First-principles data

When a (10-13)-oriented trigonal CuErSe$_{2}$ surface in P3m1 is calculated with DFT-r2SCAN, the surface formation energy is 0.5 J/m².

When hexagonal TiZr$_{2}$N in P6$_{3}$/mmc is calculated with DFT-r2SCAN, the enthalpy of formation is -0.9 eV per atom.

We ran DFT-r2SCAN on a (01-18)-oriented rhombohedral V$_{2}$NbC$_{2}$ surface in R-3m and found that its surface formation energy is 2.3 J/m².

We ran r²SCAN+rVV10 on orthorhombic MgRb$_{2}$Te$_{2}$ in Ibam and found that its magnetization M is 0.0 μ_B/atom.

We ran DFT-r2SCAN on a (211)-oriented tetragonal GaMg$_{2}$CuSe$_{4}$ surface in I-42m and found that its surface formation energy is 0.6 J/m².

We ran DFT-r2SCAN on Fe2Ni5 in C2/c and found that its shear modulus G is 79 GPa and its Young's modulus E is 209 GPa.

When cubic VCu$_{3}$Se$_{4}$ in P-43m is calculated with DFT-r2SCAN, the enthalpy of formation is -0.6 eV per atom.

In the lab, GaP (F-43m) shows a band gap of 2.24 eV (sphalerite, 298 K). When zinc-blende GaP in F-43m is calculated with DD-r²SCANH with spin-orbit coupling, the calculated E$_{g}$ is 2.3 eV.

We ran isotropic Eliashberg theory in r²SCAN on trigonal Ga$_{2}$CuSc$_{3}$ in P-3m1 and found that its T$_{c}$ (isotropic Migdal–Eliashberg) is 0.1 K.

When tetragonal Ga$_{3}$ZnNd in I4mm is calculated with r²SCAN with the coupling to phonons, the r2SCAN electronic specific heat coefficient γ, including any spin-orbit correction is 2.68 mJ/(mol K²).

When a (111)-oriented fcc La surface in Fm-3m is calculated with DFT-r2SCAN, the surface formation energy is 0.7 J/m².

We ran r²SCAN with spin-orbit coupling, by independent particles and with the shift to HSE06's gap, where absorption reaches 1 per μm on Tl2SnTeSe4 in I4/mcm (gap: HSE06, wavelength: 589, thickness: 500) and found that its optical absorption edge (taken at α = 1 μm⁻¹, SOC included) is 0.70 eV.

When CaPo in Fm-3m is calculated with derived from AMSET without the carriers' screening of phonons (r²SCAN's bands fitted to HSE06's, with spin-orbit coupling), and from the phonons' Boltzmann equation (r²SCAN), the figure of merit zT at 600 K and optimal hole doping, with κ$_{l}$ scaled from its 300 K value is 0.097.

We ran DFT-r2SCAN on orthorhombic NiCoU in Imma (nonmagnetic calculation) and found that its enthalpy of formation is -0.1 eV per atom.

When tetragonal In$_{2}$ZnSiN$_{4}$ in I-42m is calculated with a photodiode's simulation (drift-diffusion, with HSE06's gap and carriers and r²SCAN's spectrum) (remark: for evenly absorbed light, since the calculation absorbs none), the photodiode cut-off frequency is 19.53 GHz and the photocurrent density at saturation is 6875.4 A/cm².

When tetragonal Rh$_{2}$ScCa in P4/mmm is calculated with DFT-r2SCAN, the cell volume per atom is 18 Å³ per atom.

We ran DFT-r2SCAN on monoclinic Ga$_{2}$SrAs$_{2}$ in P2/m and found that its largest principal value of the r2SCAN BTE lattice thermal conductivity tensor at 300 K is 5.77 W m-1 K-1.

We ran Boltzmann equation in r²SCAN, with Sr's mass set to 40.1 on Sr2CaTeO6 in P21/c (temperature: 300, mass of: Sr, mass: 40.1) and found that its directionally averaged κ$_{L}$ at 300 K from the r2SCAN phonon BTE with one element's mass altered is 3.45 W m-1 K-1, its r2SCAN Boltzmann-transport lattice thermal conductivity κ$_{l}$ along the best-conducting direction at 300 K after mass substitution on one element is 3.73 W m-1 K-1, its minimum over directions of the lattice thermal conductivity κ$_{l}$ at 300 K from r2SCAN Boltzmann transport with mass substitution on one element is 3.26 W m-1 K-1, its lattice thermal conductivity anisotropy κ$_{max}$/κ$_{min}$ at 300 K with one element's mass changed (BTE, r2SCAN) is 1.14, its r2SCAN BTE isotope-pure κ$_{ph}$ at T = 300 K, averaged over directions, with one element assigned a different mass is 3.46 W m-1 K-1 and its mean relative phonon linewidth at 300 K (BTE, r2SCAN, one element's mass changed) is 2.45 %.

We ran r²SCAN+rVV10 on rhombohedral In$_{3}$Te$_{2}$Se$_{2}$ in R-3m and found that its energy width of the hyperbolic regime is 0.58 eV, its chroma C* is 5, its CIELAB lightness is 65, its CIELAB red–green component is 2, its CIELAB yellow-blue coordinate b* is -5 and its lowest principal plasma energy is 1.34 eV.

When a (210)-oriented tetragonal Ga$_{3}$Nb$_{5}$ surface in I4/mcm is calculated with DFT-PBEsol, the surface formation energy is 2.5 J/m².

We ran r²SCAN+rVV10 on orthorhombic Ag$_{4}$BaTe$_{3}$ in Cmcm and found that its shear modulus G is 11 GPa and its Young's modulus E is 30 GPa.

When a (112)-oriented tetragonal Fe$_{6}$VGe surface in P4/mmm is calculated with DFT-r2SCAN, the surface formation energy is 2.1 J/m².

In experiments on V2CaO4 (Pnma), the volume is 10.54 Å³/atom (diffraction). When monoclinic V$_{2}$CaO$_{4}$ in P2$_{1}$/c is calculated with r²SCAN+U, the cell volume per atom is 11 Å³ per atom.

When BeCdSi2As4 in I-4 is calculated with DFT-r2SCAN, the electronic part of the relative permittivity at the r²SCAN level is 10.69.